Calculated properties

SOGGA11 run on LiBSe2 (space group I-42d) (remark: without LO-TO splitting) finished: highest optical phonon frequency at Γ = 615 cm^-1
DFT (PBEsol) run on SnGe2STe2 (space group P3m1, #156), at a pressure of 4 GPa (remark: without LO-TO splitting) finished: highest optical phonon frequency at Γ = 217 cm^-1
DFT (PBEsol) run on cobalt distannide (space group Fm-3m, #225), (001)-plane biaxial strain: -0.5% (remark: without LO-TO splitting) finished: highest optical phonon frequency at Γ = 188 cm^-1
PET-OMat-S (machine-learned potential) run on Sn2Si2Ge (space group R3m, #160) (remark: without LO-TO splitting) finished: highest optical phonon frequency at Γ = 379 cm^-1
DFT (r2SCAN) run on SrCr2C2 (space group I4/mmm), -1% biaxial strain in the (001) plane (remark: without LO-TO splitting) finished: highest optical phonon frequency at Γ = 578 cm^-1
PET-OMAD-S (machine-learned potential) run on V5RuGe2 (space group P-4m2, #115) (remark: without LO-TO splitting) finished: highest optical phonon frequency at Γ = 289 cm^-1
DFT (r2SCAN) run on RbKPdBr4 (space group Pmmm, #47) (remark: without LO-TO splitting) finished: highest optical phonon frequency at Γ = 245 cm^-1
SevenNet-0+D3(BJ) (machine-learned potential) run on Ba2Sr2P2O (space group I4/mmm, #139), (001)-plane biaxial strain: -1% (remark: without LO-TO splitting) finished: highest optical phonon frequency at Γ = 314 cm^-1
PET-OMat-S (machine-learned potential) run on RbRhSe2 (space group R-3m) (remark: without LO-TO splitting) finished: highest optical phonon frequency at Γ = 223 cm^-1
HSE12s run on Mn2N (space group P63/mmc), +3.6% biaxial strain in the (0001) plane (remark: without LO-TO splitting) finished: highest optical phonon frequency at Γ = 613 cm^-1
DFT (PBEsol) run on MgLa2SnO6 (space group R-3, #148) (remark: without LO-TO splitting) finished: highest optical phonon frequency at Γ = 664 cm^-1 [expt.: MgLa2SnO6 (P21/c): highest zone-centre phonon = 668.6 cm⁻¹ (powder, Raman)]
hybrid DFT (HSE06) run on wurtzite GaAs (space group P63mc), +1.5% biaxial strain in the (11-20) plane (remark: without LO-TO splitting) finished: highest optical phonon frequency at Γ = 264 cm^-1 [expt.: GaAs (P63mc): highest zone-centre phonon = 267 cm⁻¹ (nanostructure, Raman scattering at room temperature)]
DFT (PBEsol) run on Ga5N3As2 (space group R3m, #160), (10-10)-plane biaxial strain: +2% (remark: without LO-TO splitting) finished: highest optical phonon frequency at Γ = 603 cm^-1
DFT (r2SCAN) run on BeZnSe2 (space group P-4m2) (remark: without LO-TO splitting) finished: highest optical phonon frequency at Γ = 513 cm^-1
DFT (PBEsol) run on Li7O2Cl3 (space group I4/mmm, #139), at a pressure of 1.5 GPa (remark: without LO-TO splitting) finished: highest optical phonon frequency at Γ = 615 cm^-1
PET-MAD-S 1.6 (machine-learned potential) run on Be3Cd3SeTe5 (space group P3m1, #156) (remark: without LO-TO splitting) finished: highest optical phonon frequency at Γ = 493 cm^-1
Stillinger-Weber (force field) run on Zn7S2Te5 (space group R3m) (remark: without LO-TO splitting) finished: highest optical phonon frequency at Γ = 406 cm^-1
B3LYP+SOC run on stannite Cu2CdSiTe4 (remark: without LO-TO splitting) finished: highest optical phonon frequency at Γ = 340 cm^-1
hybrid DFT (HSE06) run on NbNi5 (space group Cmmm, #65) (remark: without LO-TO splitting) finished: highest optical phonon frequency at Γ = 265 cm^-1
MACE-MPA-0 (machine-learned potential) run on In2Al4N3As3 (space group P3m1, #156) (remark: without LO-TO splitting) finished: highest optical phonon frequency at Γ = 661 cm^-1
BLYP+U run on aluminum vanadate (space group F-43m, #216), (001)-plane biaxial strain: +1% (remark: without LO-TO splitting) finished: highest optical phonon frequency at Γ = 991 cm^-1
DFT (r2SCAN) run on MgHgS2 (space group R3m, #160) (remark: without LO-TO splitting) finished: highest optical phonon frequency at Γ = 332 cm^-1
hybrid DFT (HSE06) run on Rb2MoO2S2 (space group C2/c) (remark: without LO-TO splitting) finished: highest optical phonon frequency at Γ = 913 cm^-1
PET-OMAD-S (machine-learned potential) run on MgZn3Se2Te2 (space group Cm, #8) (remark: without LO-TO splitting) finished: highest optical phonon frequency at Γ = 275 cm^-1
SevenNet-0 (machine-learned potential) run on Li3SbS3Te (space group R3m, #160) (remark: without LO-TO splitting) finished: highest optical phonon frequency at Γ = 369 cm^-1
PET-OMat-S (machine-learned potential) run on Pt4Au (space group C2/m) (remark: without LO-TO splitting) finished: highest optical phonon frequency at Γ = 175 cm^-1
DFT (r2SCAN) run on Sn3C (space group P-3m1, #164) (remark: without LO-TO splitting) finished: highest optical phonon frequency at Γ = 576 cm^-1
DFT (r2SCAN) run on α-quartz germanium dioxide, +1.6% [1-100] uniaxial strain (remark: without LO-TO splitting) finished: highest optical phonon frequency at Γ = 946 cm^-1 [expt.: unstrained GeO2 (P3121): highest zone-centre phonon = 960 cm⁻¹ (Raman)]
MACE-MPA-0 (machine-learned potential) run on In3Al2P3As2 (space group Imm2, #44), keeping the In3Ga2P3As2 lattice (remark: without LO-TO splitting) finished: highest optical phonon frequency at Γ = 386 cm^-1
r2SCAN+D3(BJ) run on InBiCl6 (space group P312, #149) (remark: without LO-TO splitting) finished: highest optical phonon frequency at Γ = 263 cm^-1
DFT (LDA) run on MgZr2In (space group Fm-3m, #225) (remark: without LO-TO splitting) finished: highest optical phonon frequency at Γ = 252 cm^-1
DFT (PBEsol) run on PbSiP2 (space group I-42d, #122), keeping the CdSiP2 lattice (remark: without LO-TO splitting) finished: highest optical phonon frequency at Γ = 573 cm^-1